Simulation summary

NbScB2 (Pmn21) was studied in PBE, where its average volume per atom equals 12 Å³ per atom.

a Ni3Te2(010) slab (P21/m) (5.6 Å film) was studied in r2SCAN (remark: doubtful: it includes the strain energy of another functional's geometry), where its surface energy σ equals 0.8 J m-2.

Sb on the Te site (Sb_Te) (9-fold site) in W3TaS6Te2 (P3m1) (1 in 6) was studied in r2SCAN+D3(BJ), where its unit-cell parameter a equals 3.241 Å, its c equals 26.02 Å, its average bond length at the dopant site (9 nearest neighbors) equals 3.163 Å and its ΔV_atom/V_atom equals -0.770 %.

W2CuNa2O8 (P-1) was studied in PBE (remark: doubtful), where its net magnetic moment μ equals 0.1 μB per atom.

A neutral Li interstitial in beta-Li3PO4 (Pmn21) (32-atom cell) was studied in PBE, where its calculated max. energy gap near EF equals 5.750 eV and its calculated E_LUMO − E_HOMO equals 0.000 eV. When undoped Li3PO4 (γ, Pnma) is measured, the band gap is 8.0 eV (single crystal).

ordered Ba0.5Sr0.5Ga1.5Al0.5 (P3m1) was studied in PBEsol, where its density of states N(E) averaged over approximately EF ± 0.4 eV equals 0.573 states/eV per atom.

Ga on the Si site (Ga_Si) in Zr2HfSiO8 (I-4) (1 in 4) was studied in MACE-MPA-0 (machine-learned potential), where its ΔE_sub equals 4.0 eV.

TiSiCO6 (P2) was studied in PBE, where its me* equals 2.57 m_e.

Within PBEsol, an InSn(010) slab (C2/m) (10.1 Å film) is found to have a workfunction of 4.0 eV.

Within PBEsol, the (10-10) surface of hcp La (P63/mmc) (12.7 Å film) is found to have a workfunction of 3.1 eV. Measurements on La (α, hexagonal, P63/mmc) find a work function of 3.5 eV.

HgYCsSe3 (Cmcm) was studied in HSE06@PBE, where its calculated lowest direct band-gap energy E_dir equals 2.297 eV. In experiments on it, the band gap is 2.54 eV (single crystal, (001) face, single-crystal optical absorption).

F on the N site (F_N) in NiLaBN (P4/nmm) (12.5% F) was studied in PBE, where its density of states N(E) averaged over approximately EF ± 0.4 eV equals 0.445 states/eV per atom.

Within LDA, As substituting for Sb (next to 6 Te) in GeSb2STe3 (R3m) (1 in 8) (remark: doubtful: it includes the strain energy of another functional's geometry) is found to have a ΔE_sub of 0.2 eV.

A sheet of BiSbTe3 was studied in PBE, where its conduction band minimum below the vacuum level equals 4.4 eV.

ordered YIn0.5Al0.5O3 (R3) was studied in PBEsol (remark: doubtful), where its mh* (harmonic average over directions) equals 3.210 m_e.

Within r2SCAN+D3(BJ), an AlGa2P2Sb(100) slab (I-4m2) (6.1 Å film) (remark: doubtful: it includes the strain energy of another functional's geometry) is found to have a surface energy σ of 0.9 J m-2.

Within PBE, theta-aluminum(III) oxide is found to have an average volume per atom of 10 Å³ per atom. When Al2O3 (C2/m) is measured, the volume is 9.37 Å³/atom (diffraction).

Within RPBE, Hf2TaNbC4 (P4/mmm) (remark: doubtful: it includes the strain energy of another functional's geometry) is found to have an enthalpy of formation of -0.8 eV/atom.

Within r2SCAN, a B33 NiZr(010) slab (Cmcm) (4.9 Å film) is found to have a density of states N(E) averaged over approximately EF ± 0.2 eV of 0.927 states/eV per atom.

Hf2NO (R-3m) was studied in PBEsol, where its unit-cell parameter a equals 3.204 Å, its c equals 15.35 Å, its mass per unit volume equals 14.12 g/cm³, its ⟨dNN⟩ equals 2.224 Å and its mean nearest-neighbour (NN) distance of nitrogen for a coordination number of 6 equals 2.197 Å.

A (110) film of HgS (about 10 Å thick) was studied in PBEsol, where its unit-cell parameter a equals 4.164 Å, its b-axis lattice constant equals 5.889 Å, its ⟨dNN⟩ equals 2.499 Å and its out-of-plane distance between the outermost atoms equals 8.651 Å.

Ta on the Sc site (Ta_Sc) in B2 AlSc (1 in 16) was studied in r2SCAN, where its density of states N(E) averaged over approximately EF ± 0.4 eV equals 0.516 states/eV per atom.

Within PBE, the (001) surface of NaMnF4 (P21/c) (8.4 Å film) is found to have a ⟨dNN⟩ of 1.927 Å, a geometric slab thickness excluding atomic radii of 7.183 Å and a shortest nearest-neighbor distance of 1.823 Å.

Within PBEsol, an ordered Hf0.5Ti0.5Ge(010) slab (Amm2) (3.8 Å film) is found to have a density of states N(E) averaged over approximately EF ± 0.2 eV of 1.129 states/eV per atom.

Within r2SCAN+D3(BJ), a Na3Cl2Br(110) slab (I4/mmm) (8.6 Å film) is found to have an ionization energy of 6.8 eV.

ordered Sc0.6Al0.2In0.2N (Cm) was studied in WC, where its calculated band gap equals 1.1 eV.

AlScYN3 (P2/m) was studied in PBEsol, where its mh* (harmonic average over directions) equals 0.423 m_e, its VRH shear modulus G equals 123.7 GPa, its Hill-averaged Young's modulus equals 308.2 GPa, its highest zone-center phonon frequency of the computed cell equals 680.1 cm⁻¹, its VRH Poisson's ratio equals 0.246 and its polycrystalline longitudinal sound velocity equals 8.602 km s⁻¹.

a beta-strontium disilicide(110) slab (7.9 Å film) was studied in PBE+D4, where its workfunction equals 3.3 eV.

S on the Br site (S_Br) (site 2 of 2) in Ba4GeBr4 (P-43m) (25% S) was studied in PBEsol, where its average bond length at the dopant site (4 nearest neighbors) equals 2.971 Å and its ΔV_atom/V_atom equals -0.912 %.

The (110) surface of PbCl2 (Fm-3m) (9.8 Å film) was studied in LDA (VWN) (remark: doubtful: it includes the strain energy of another functional's geometry), where its surface energy σ equals 0.3 J m-2.

Within r2SCAN, a tetragonal lanthanum carbide(001) slab (I4/mmm) (9.8 Å film) is found to have a workfunction of 3.9 eV.

Within PBEsol, Se substituting for Sb in In2PSb (R3m) (1 in 7) is found to have a unit-cell parameter a of 4.375 Å, a c of 21.47 Å, an average bond length at the dopant site (4 nearest neighbors) of 2.735 Å and a ΔV_atom/V_atom of -0.661 %.